First-principles data

DFT-LDA gives SnPb₂SrO (P4/mmm) a V/N of 24.5 Å^3/atom. r2SCAN meta-GGA gives β-Cr2N (P-31m) a wavenumber of the lowest-lying optical phonon at the Brillouin zone centre (negative if imaginary) of 166.4 cm^-1. HSE06 hybrid DFT predicts that GaNb₂P (R-3m) (using the Zr₂GaP cell parameters) has a computed bandgap of 0.00 eV. evGW@r²SCAN predicts that SnCuYSe₂S (Cc) ((100)-plane biaxial strain: +2.4%) has a computed lowest direct band-gap energy E_dir of 2.137 eV. PBEsol+DMFT gives AuNiRuV (Pmmm) a maximum PM-phase persistent d-shell moment of 0.451 Bohr magnetons, a maximum equal-time d-shell moment of 1.932 Bohr magnetons and an effective mass enhancement of 1.506. MACE-MPA-0 (machine-learned potential) predicts that AgRhMg₄ (P4/mmm) has a single-crystal elastic constant C44 of 51.86 GPa, a Poisson's ratio (Hill) of 0.291, an aggregate compressional wave velocity VP of 4.655 km s⁻¹, an isotropic aggregate VS of 2.527 km s⁻¹ and a Debye characteristic temperature from elastic data of 319.1 K. HSE06 hybrid DFT predicts that PbAl₂Co₂Si (Imma) has a computed bandgap of 0.00 eV. r2SCAN meta-GGA gives TaFePtPd (I-4m2) (-2% biaxial strain in the (001) plane) a density of electronic states g(E) within roughly 0.2 eV on either side of the Fermi level of 0.662 states/eV per atom, an average vF of 3.054 10⁵ m/s, a degree of spin polarisation around EF of -58.88 %, a maximum spin magnetic moment on a single atom of 2.588 Bohr magnetons, a strain-induced change in total energy of 13.01 meV per atom and a ⟨σ∥⟩ (tension positive) of -7.367 GPa. PET-OMAD-S (machine-learned potential) gives ZnNaSeH (R-3m) a formation energy from the elements of -0.57 eV/atom. HSE06 hybrid DFT predicts that Ag₂CaGe₂ (I4/mmm) (ε_[110] = +1%, uniaxial) (remark: without LO-TO splitting) has a maximum zone-center phonon frequency (no LO-TO splitting) of 263 cm^-1. GFN1-xTB (tight binding) predicts that AgNb₈ (I4/mmm) ((001)-plane biaxial strain: +1%) has a wavenumber of the lowest-lying optical phonon at the Brillouin zone centre (negative if imaginary) of 55.29 cm^-1. MACE-MPA-0 (machine-learned potential) gives In₃MgBa₂ (Cm) (remark: without LO-TO splitting) a maximum zone-center phonon frequency (no LO-TO splitting) of 193 cm^-1. HSE06 hybrid DFT predicts that VNbTa₁₀ (C2/m) has a V/N of 17.7 Å^3/atom. GGA-PBEsol gives Cu₃Fe₃Sb₂As (P-6) (remark: not the ground state) a net spin moment of 0.84 μ_B/atom. r2SCAN meta-GGA predicts that Pd₄Ni₂Mg₃Sb₃ (Imm2) has a formation energy from the elements of -0.44 eV/atom. GGA-PBEsol gives rhombohedral TiBaO₃ ((0001)-plane biaxial strain: +0.8%) (remark: without LO-TO splitting) a maximum zone-center phonon frequency (no LO-TO splitting) of 514 cm^-1. As measured, unstrained TiBaO3 (R3m) has a highest zone-centre phonon of 522 cm⁻¹ (single crystal, Raman scattering).